Computed values

| Crystal | Space group | Case | Theory | Volume [Å³ per atom] | observed |
|---|---|---|---|---|---|
| Nb₂GaC MAX phase | P6₃/mmc | - | vdW-DF2 | 15.5 | - |
| BaPdP | P6₃/mmc | - | LDA | 23.1 | - |
| Ba2CN2BrI | Cm | - | GGA-PBEsol | 27.7 | - |
| Nb₃Au | Pm3̄n | +1% equibiaxial strain in (110) | HSE | 17.7 | unstrained Nb3Au (Pm-3n): volume 17.66 Å³/atom (diffraction) |
| cadmoselite (CdSe) | - | - | HSE | 29.0 | volume 28.05 Å³/atom (diffraction) |
| CsRbLi₂ZrSe₄ | P2 | - | r2SCAN+D3(BJ) | 30.3 | - |
| ZrTiAs2 | P-6m2 | - | PET-OMat-S (machine-learned potential) | 19.0 | - |
| ordered In₀.₅Al₀.₅P₀.₁₂₅As₀.₈₇₅ | R3m | - | HSE | 25.3 | - |
| Bi2Se3 | P21/m | -3% biaxial strain in the (100) plane | r2SCAN+SOC | 31.2 | unstrained Bi2Se3 (R-3m): volume 28.38 Å³/atom (diffraction) |
| HfNi2P2 | P-3m1 | - | LDA | 13.5 | - |
| Na₂CdSiSe₄ | I4̄ | - | r2SCAN+D3(BJ) | 27.0 | - |
| ScSO | Cmce | - | PET-MAD-S 1.6+D3(BJ) (machine-learned potential) | 13.8 | - |